compound & symmetry & system & functional & remark & result & lab value \\
\hline
WMo3S8 & Pmm2 & +1% biaxial strain in the (010) plane & r2SCAN+rVV10 & - & reciprocal of the direction-averaged inverse hole effective mass 0.685 m0; E$_{strain}$ 3.063 meV atom⁻¹; average in-plane stress (σ$_{xx}$ + σ$_{yy}$)/2 (tensile > 0) 2.841 GPa & - \\
Al3 In4 P7 & R3m, No. 160 & - & GFN1-xTB (tight binding) & without LO-TO splitting & highest phonon wavenumber at q = 0 (without LO–TO splitting) 390 1/cm & - \\
gamma-KNO$_{3}$ & - & +2% [1$\bar{1}$00] uniaxial strain & LDA & doubtful: it relaxed to a cell whose proportions differ from the given one's by over 8% & cell volume per atom 13.2 Å³ per atom & unstrained KNO3 (R3m): volume = 15.04 Å³/atom (123 K, diffraction) \\
ordered In$_{0.375}$Ga$_{0.5}$Al$_{0.125}$S & P3m1, No. 156 & constrained to the In$_{3}$Ga$_{4}$AlSe$_{8}$ lattice & PBE+D3(BJ) & - & mean nearest-neighbour (NN) spacing 2.467 Å; mean distance d$_{avg}$ of the 3 nearest atoms from the S site 2.467 Å & - \\
Li1 O3 Sb1 & R$\bar{3}$, No. 148 & (11$\bar{2}$0) biaxial strain, ε$_{∥}$ = -4.5%, ε$_{⊥}$ = 0 & PBE & - & electron effective mass m* 0.44 m0 & - \\
WMoSe4 & - & sheet & r2SCAN & - & reciprocal of the direction-averaged inverse hole effective mass 0.506 m0 & - \\
S1 Se2 Sn3 & Immm, No. 71 & - & PBE & - & cell volume per atom 26.8 Å³ per atom & - \\
ordered In$_{0.5}$Al$_{0.5}$P$_{0.5}$As$_{0.5}$ & P3m1, No. 156 & - & LDA & - & E$_{form}$ -0.34 eV atom⁻¹ & - \\
Janus SnSSe & P3m1 & - & rev-vdW-DF2 & - & cell volume per atom 25.0 Å³ per atom & - \\
ordered Cd$_{0.5}$Hg$_{0.5}$Se & P3m1, No. 156 & +2.4% [1$\bar{1}$00] uniaxial strain & optB88-vdW & without LO-TO splitting & highest phonon wavenumber at q = 0 (without LO–TO splitting) 172 1/cm & - \\
SrCd4La & F-43m & - & r2SCAN & doubtful: it includes the strain energy of another functional's geometry & E$_{form}$ -0.35 eV atom⁻¹ & - \\
ordered SnHf$_{0.5}$Zr$_{0.5}$O$_{3}$ & P4/mmm, No. 123 & - & AM05 & doubtful & electron effective mass m* 0.25 m0 & - \\